Simulation summary

crystal, symmetry, case, functional, remark, result, lab value
CoCuAl, No. 156, -, PBE, -, lattice parameter a 2.664 angstrom; c-axis length 6.093 angstrom; volumetric mass density 6.629 g/cm^3; average nearest-neighbor distance 2.498 angstrom; average distance from Al to its 12 nearest neighbors 2.601 angstrom, -
Cd3ZnS2Se2, Pm, -, PBE, -, average distance from Se to its 4 nearest neighbors 2.609 angstrom, -
SrO2, No. 139, -, PBE, -, cell volume per atom 14 Å³ per atom, volume = 13.76 Å³/atom (diffraction)
CoNiSi2Ge2, No. 166, 2:2 superlattice, MACE-MPA-0 (machine-learned potential), -, elastic stiffness coefficient c44 44.29 GPa; highest phonon frequency at q = 0 for the cell used in the calculation 300.9 cm-1; polycrystalline Poisson's ratio ν (Hill average) 0.349; longitudinal acoustic velocity (polycrystalline average) 5.858 km s⁻¹; polycrystalline shear wave velocity 2.822 km s⁻¹; θ_D^el 388.6 K, -
C11b WSi2, -, -, LDA, -, elastic stiffness coefficient c33 576.3 GPa; elastic stiffness coefficient c44 215.4 GPa; polycrystalline Poisson's ratio ν (Hill average) 0.166; longitudinal acoustic velocity (polycrystalline average) 7.123 km s⁻¹; polycrystalline shear wave velocity 4.506 km s⁻¹; θ_D^el 625.4 K, "C33 = 552.3 GPa, C44 = 211.6 GPa, Poisson's ratio = 0.15 (single crystal, ultrasonic pulse echo at room temperature), Debye temperature = 715 K"
TaNbSi2C4, P3m1, 1 + 1 superlattice, PBEsol, -, cell volume per atom 12 Å³ per atom, -
SnSeTe, -, "sheet, two layers, parallel, Te over Te", revPBE+D3(BJ), -, D(E) averaged from about 0.2 eV below to about 0.2 eV above E_F 0.307 states/eV per atom; interlayer binding energy of the bilayer 0.612 J/m^2, -
Sb3AlP4, No. 25, -, MACE-MPA-0 (machine-learned potential), -, bulk modulus 44 GPa, -
CdO, No. 225, -, PBE, "doubtful: the average over energy may be far from the value at the Fermi level itself, and can even change the other way", D(E) averaged from about 0.4 eV below to about 0.4 eV above E_F 0.043 states/eV per atom, -
VTe2, -, "sheet, two layers, parallel, Te over a hollow", LDA, doubtful, D(E) averaged from about 0.2 eV below to about 0.2 eV above E_F 0.582 states/eV per atom; electron spin polarization in an energy window around E_F -11.93 %, -
TaS2, -, "atomically thin sheet, two monolayers stacked with a 180° twist, sulfur above tantalum", optB86b-vdW, -, D(E) averaged from about 0.2 eV below to about 0.2 eV above E_F 0.753 states/eV per atom, -
Ti2Pt2SiGe, No. 115, 1:1 superlattice, LDA, doubtful, static ε_r 23, -
NaLaTiSnO6, No. 123, 2:2 superlattice, LDA, -, conduction-band effective mass 0.64 m_0, -
Y2MnNiO6, No. 187, 1:1 superlattice, LDA, -, net magnetization 0.4 μB/atom, "Y2MnNiO6 (P21/c): saturation moment per atom = 0.485 μB (polycrystal, magnetisation at 5 K and 5 T)"
CaAl2Si2-type BaCd2As2, -, -, PBE, -, computed E_gap 0.2 eV, "band gap = 0.4 eV (CaAl2Si2-type trigonal, ceramic, four-probe electrical resistivity versus temperature)"
Ga4PAsSb2, No. 8, -, PBEsol, -, formation energy from the elements -0.2 eV atom⁻¹, -